Simulation summary

Q: What does DFT (PBEsol) give for a neutral Ga antisite on the Pt site in rhombohedral BaPtZnGa (No. 160) (32-atom supercell, referenced to the pure elements) (remark: doubtful)?
A: The formation energy E_f is 1.48 eV.

Q: What does DFT (PBEsol) give for a neutral Cu vacancy (10-fold site) in KCu3S2 (C2/m) (36-atom cell)?
A: The calculated widest band gap in the vicinity of the Fermi level is 0.598 eV and the calculated gap between the highest occupied and lowest unoccupied levels is 0.000 eV.
As measured, undoped KCu3S2 (C2/m) has a band gap of 1.46 eV (powder, UV-vis absorption).

Q: What does DFT (PBE) give for Pb at the Ir position in cubic Mn3IrN (No. 221) (25% Pb doping) (remark: doubtful)?
A: The DOS within ~0.4 eV of EF is 1.240 states/eV per atom.

Q: What does PBE+D3(BJ) give for hexagonal TiMoSe4 (No. 187)?
A: The unit-cell parameter a is 3.356 Å and the lattice constant c is 12.49 Å.

Task: estimate the DFT (PBE) result for a (10-10)-oriented hexagonal GaSn surface (No. 194) (slab thickness = 11.5 Å).
Answer: mean nearest-neighbour distance 2.801 Å, geometric slab thickness excluding atomic radii 8.951 Å and minimum interatomic distance 2.608 Å

Task: estimate the MACE-MPA-0 (machine-learned potential) result for a (100)-oriented orthorhombic MgHgZnTe3 surface (No. 44) (slab thickness = 6.7 Å).
Answer: γ_surf 0.20 J/m^2

Task: estimate the DFT (PBEsol) result for a (010)-oriented orthorhombic W2GeSi3 surface (No. 38) (slab thickness = 9.1 Å).
Answer: E_vac − EF 4.46 eV

Task: estimate the DFT (PBEsol) result for orthorhombic Bi2Se3 (No. 62).
Answer: mean atomic volume 27.4 Å3/atom
In the lab, it shows a volume of 28.11 Å³/atom (diffraction).

Q: What does DFT (PBEsol) give for the (001) surface of K4NaCl5 (I4/m) (12.3 Å film)?
A: The calculated band gap Eg is 4.99 eV.

Task: estimate the DFT (PBE) result for In at the Si position in rhombohedral SnSiGe2 (No. 160) (substitution level 1/7).
Answer: substitution energy -0.04 eV

Q: What does PET-MAD-S 1.6 (machine-learned potential) give for rhombohedral Na3Ag2Cl5 (No. 166) (remark: without LO-TO splitting)?
A: The highest optical phonon frequency at Γ is 240 cm⁻¹.

Task: estimate the SCAN result for Bi at the Se position (site 1 of 2) in trigonal SnSSe (No. 156) (substitution level 1/8).
Answer: calculated gap between the highest occupied and lowest unoccupied levels 0.000 eV

Task: estimate the DFT (PBEsol) result for the (11-20) surface of CdAs2O6 (P-31m) (9.8 Å film).
Answer: conduction band minimum below the vacuum level 6.22 eV

Task: estimate the DFT (PBEsol) result for C15 HfFe2 (No. 227).
Answer: DOS within ~0.4 eV of EF 0.823 states/eV per atom, spin polarisation of the electronic states near the Fermi level -8.14 % and maximum atom-resolved spin moment 1.872 μB

Task: estimate the PBE+D3(BJ) result for monoclinic ScVAs2Br2 (No. 6) (remark: doubtful).
Answer: CBM effective mass 2.06 m_0

Task: estimate the DFT (r2SCAN) result for the (100) surface of AgCuIn4 (I422) (6.9 Å film).
Answer: E_vac − EF 4.15 eV

Q: What does DFT (PBEsol) give for the (111) surface of L12 FeNi3 (Pm-3m) (6.0 Å film)?
A: The DOS within ~0.2 eV of EF is 0.967 states/eV per atom and the maximum atom-resolved spin moment is 2.933 μB.

Q: What does PBE+D3(BJ) give for Sb2Te3 (Pnma)?
A: The hole conductivity effective mass (directional harmonic mean) is 1.334 m_0.
Experiment gives Sb2Te3 (R-3m) a hole mass of 0.34 m_e (lower valence band, pocket principal axis m2).

Task: estimate the DFT (PBE) result for a (11-20)-oriented rhombohedral YCoO3 surface (No. 167) (slab thickness = 10.6 Å) (remark: doubtful: it includes the strain energy of another functional's geometry).
Answer: γ_surf 1.12 J/m^2

Task: estimate the DFT (r2SCAN) result for Br substituting for Cl in SrCl2 (Pnnm) (1 in 16).
Answer: calculated widest band gap in the vicinity of the Fermi level 5.800 eV and calculated gap between the highest occupied and lowest unoccupied levels 5.800 eV
Experiment gives undoped SrCl2 (Fm-3m) a band gap of 7.5 eV (Cl K and L2).

Q: What does optB88-vdW give for Ta substituting for Nb in NbMoS4 (P-6m2) (under +3% of biaxial strain in the (0001) plane, 1 in 4) (remark: doubtful: it includes the strain energy of another functional's geometry)?
A: The substitution energy is 0.00 eV.

Task: estimate the DFT (PBE) result for a (100)-oriented tetragonal LaScSi surface (No. 139) (slab thickness = 6.5 Å).
Answer: γ_surf 1.17 J/m^2

Q: What does rev-vdW-DF2 give for monoclinic Ni2Cl3Br (No. 12)?
A: The hole conductivity effective mass (directional harmonic mean) is 1.038 m_0 and the maximum atom-resolved spin moment is 1.425 μB.

Task: estimate the PW91 result for a (100)-oriented tetragonal BPS4 surface (No. 82) (slab thickness = 7.9 Å).
Answer: conduction band minimum below the vacuum level 3.61 eV

Task: estimate the HSEsol result for a (110)-oriented chalcopyrite CdGeAs2 surface (slab thickness = 12.6 Å).
Answer: calculated band gap Eg 1.18 eV
When bulk CdGeAs2 (I-42d) is measured, the band gap is 0.53 eV.

Q: What does DFT (PBEsol) give for a (0001)-oriented h-MgO surface (No. 194) (slab thickness = 6.3 Å) (remark: doubtful: it includes the strain energy of another functional's geometry)?
A: The γ_surf is 0.93 J/m^2.
Measurements on MgO (Fm-3m) find a mean surface energy of 1.04 J/m² (powder, heat of solution).

Q: What does DFT (PBE) give for tetragonal CoCu2 (No. 139)?
A: The unit-cell parameter a is 2.493 Å, the lattice constant c is 11.23 Å, the D_calc is 8.849 g cm⁻³, the mean nearest-neighbour distance is 2.493 Å and the minimum interatomic distance is 2.493 Å.

Task: estimate the LDA+U result for trigonal MnZnOS (No. 156).
Answer: maximum atom-resolved spin moment 4.582 μB

Task: estimate the hybrid DFT (HSE06) result for wurtzite BP.
Answer: calculated band gap Eg 1.75 eV
When BP (F-43m) is measured, the band gap is 2.1 eV.

Q: What does WC give for cubic CuAg3I4 (No. 215)?
A: The heat of formation is -0.34 eV atom⁻¹.

Q: What does DFT (LDA) give for ZrAl (P4/mmm)?
A: The DOS within ~0.4 eV of EF is 0.714 states/eV per atom, the direction-averaged Drude plasma frequency is 5.379 eV, the Drude plasma frequency for light polarized in the basal plane is 5.666 eV, the free-carrier plasma energy in the c direction is 4.752 eV, the ⟨ρλ⟩ (orientational average) is 9.456 10⁻¹⁶ Ω m² and the product of resistivity and electron mean free path in the ab plane is 8.397 10⁻¹⁶ Ω m².

Q: What does DFT (r2SCAN) give for a neutral V-on-Nb antisite (site 4 of 4) in Ta3Nb4VN8 (Cm) (32-atom cell)?
A: The average displacement of first-nearest-neighbor atoms away from the defect site is -0.032 Å and the maximum host-atom displacement Δr_max is 0.045 Å.